Simulation summary

Ba2TiIrO6 in Fm-3m, cubic | r2SCAN | volume-normalized absorption cross section of a small nanosphere in water (400–700 nm) 11 μm²/μm³ | volume-normalized absorption cross section of a small nanosphere in water (700–1350 nm) 0.82 μm²/μm³
CuMgPtO4 in Imma | r2SCAN | m*h,∥c 3.2 m0 | hole effective mass along the a axis 4.5 m0 | m*h,b 11 m0
La2IrPt in Amm2, orthorhombic | r2SCAN | avg. Im ε_inter for λ from 800 to 2500 nm 15
Tl2BaCeSe4 in P2/m, monoclinic | r2SCAN+rVV10 | electron effective mass along b 5.1 m0 | electron effective mass along [101] 18 m0
Tl2Zn(H2P2O7)2·2H2O in P-1 | r2SCAN | mean Bader basin volume V_Bader of Tl 30.9 Å3 | mean Bader basin volume V_Bader of Zn 8.7 Å3 | mean Bader basin volume V_Bader of H 1.5 Å3 | mean Bader basin volume V_Bader of P 2.9 Å3 | mean Bader basin volume V_Bader of O 16.8 Å3
SmIr2Ge2 in P4/nmm, tetragonal | r2SCAN | Im ε_inter at ħω = 0.5 eV 40 | Im ε_inter at ħω = 0.75 eV 29 | Im ε_inter at ħω = 1 eV 39 | Im ε_inter at ħω = 1.25 eV 27 | Im ε_inter at ħω = 1.5 eV 24 | Im ε_inter at ħω = 2 eV 16
IrBrCl3 in Cc, monoclinic | r2SCAN+rVV10 | resistivity × MFP, worst axis 411 ×10⁻¹⁶ Ω m²
Ba3Ag4Au2 in C2/m, monoclinic | r2SCAN | DOS(EF) 0.33 per eV per atom
Zr2Ti4Zn3N3 in C2/c, monoclinic | r2SCAN | Zr 4d partial density of states at the Fermi level per eV per Zr atom 0.64 | Ti 3d partial density of states at the Fermi level per eV per Ti atom 0.82 | Zn 3d partial density of states at the Fermi level per eV per Zn atom 0.018 | N 2p partial density of states at the Fermi level per eV per N atom 0.060
YSnOS2 in P4/nmm, tetragonal | r2SCAN+rVV10 | C11 169 GPa | C12 55.8 GPa | C13 35.9 GPa | C33 60.4 GPa | C44 19.5 GPa | C66 58.7 GPa
K3VF6 in C2/m, monoclinic | r2SCAN+U | V-site Vzz 8.37 ×10²¹ V/m² | electric field gradient asymmetry η at the vanadium nucleus 0.34 | magnitude of e²qQ/h at the V site 10.5 MHz | highest zero-field quadrupole resonance frequency of the V nuclei 2.23 MHz
Cr2FeIr9 in P4/mmm, tetragonal | r2SCAN | shortest Cr–Ir bond length 2.66 angstrom | Ir–Ir nearest-neighbor distance 2.68 angstrom | shortest Fe–Ir bond length 2.69 angstrom
Hg3ZnTe4 in I-42m | r2SCAN+rVV10 | C11 57.3 GPa | C12 39.0 GPa | C13 39.2 GPa | C33 57.1 GPa | C44 22.2 GPa | C66 22.7 GPa
CsZnPS4 in P21/m, monoclinic | r2SCAN+rVV10 | magnitude of e²qQ/h at the Zn site 13.8 MHz | highest zero-field quadrupole resonance frequency of the Zn nuclei 3.92 MHz | P-site Vzz 1.02 ×10²¹ V/m² | electric field gradient asymmetry η at the phosphorus nucleus 0.46
Sr2Pd3ZnAs4 in P-4m2 | r2SCAN | density ρ 7.09 g cm⁻³
BaNbO2N in P4/mmm | HSE06 | calculated Eg^dir 1.05 eV | calculated fundamental gap including spin–orbit effects 1.01 eV | calculated Eg^dir (with SOC) 1.01 eV [observed: BaNbO2N (alloy, Pm-3m): band gap 1.8 eV (optical absorption edge)]
La4IrTeSe2 in P2/m, monoclinic | r2SCAN+rVV10 | Te-site Vzz 2.42 ×10²¹ V/m² | electric field gradient asymmetry η at the tellurium nucleus 0.60
NaEu(C2O4)(SO3)·3H2O in P-1, triclinic, 151Eu Mössbauer resonance | r2SCAN+rVV10 | Eu Mössbauer isomer shift with respect to EuF3 0.2 mm/s
La10In3As3 in P-62m, hexagonal | r2SCAN | number of electrons outside the atoms per formula unit 0.31
Sc4NiIn12 in Im-3m, cubic | r2SCAN | mean Bader basin volume V_Bader of Sc 13.8 Å3 | mean Bader basin volume V_Bader of Ni 15.1 Å3 | mean Bader basin volume V_Bader of In 25.5 Å3
Ni5Pt7 in Pm, monoclinic | r2SCAN | mean Bader charge on nickel atoms 0.37 e | mean Bader charge on platinum atoms -0.27 e
RuRh5Al6 in Immm, orthorhombic | r2SCAN | B0 217 GPa
Li2Sr4Si4ON8 in P4/mnc, tetragonal | r2SCAN | distance to the convex hull 0.0 meV/atom | atomization energy per atom 5.21 eV/atom | density ρ 4.15 g cm⁻³
Cs2RbLaBr6 in P21/c | HSE06 | calculated Eg^dir 5.91 eV | calculated fundamental gap including spin–orbit effects 5.73 eV | calculated Eg^dir (with SOC) 5.73 eV
NdAlO3 in R-3c, rhombohedral | HSE06 (remark: 4f levels left out) | calculated VBM–CBM gap 5.74 eV
CsNa2TlF6 in R3, rhombohedral | r2SCAN | m*_DOS (electrons) 0.87 m0 | conduction-band effective DOS at 300 K 2.1e+19 per cm³ | energy difference between the first and second conduction bands 4.96 eV | mh 25 m0 | DOS effective mass m*_DOS (holes) 28 m0 | Nv at 300 K 3.8e+21 per cm³
Sr3HfTi2O9 in P-3m1, trigonal | r2SCAN | volume per atom 12.6 Å³/atom
RbTlGeSe2S in C2/m, monoclinic | r2SCAN + SOC | VB spin splitting 0.00 meV | valence-band spin-splitting constant 0.00 eV Å | conduction band spin-splitting energy 0.00 meV | conduction band spin splitting parameter αc 0.00 eV Å
BiSc4Te3 in I4/mmm, tetragonal | r2SCAN+rVV10 | Im ε_inter at ħω = 0.5 eV 11 | Im ε_inter at ħω = 0.75 eV 4.8 | Im ε_inter at ħω = 1 eV 3.9 | Im ε_inter at ħω = 1.25 eV 4.4 | Im ε_inter at ħω = 1.5 eV 5.2 | Im ε_inter at ħω = 2 eV 5.8
HfPdCuAl in P-6m2, hexagonal | r2SCAN | Im ε_inter at ħω = 0.5 eV 43 | Im ε_inter at ħω = 0.75 eV 44 | Im ε_inter at ħω = 1 eV 29 | Im ε_inter at ħω = 1.25 eV 18 | Im ε_inter at ħω = 1.5 eV 14 | Im ε_inter at ħω = 2 eV 14
TiGa3 in Pm-3m, cubic | r2SCAN | shortest Ti–Ga bond length 2.79 angstrom
BaCaSn2O6 in Pmn21, orthorhombic | r2SCAN shifted to the HSE06 gap | refractive index in the long-wavelength limit 1.97 | high-frequency dielectric constant 3.88 | refractive index at a wavelength of 589 nm 2.02 | long-wavelength birefringence 0.008 | birefringence Δn at 589 nm 0.008 | Abbe's number 28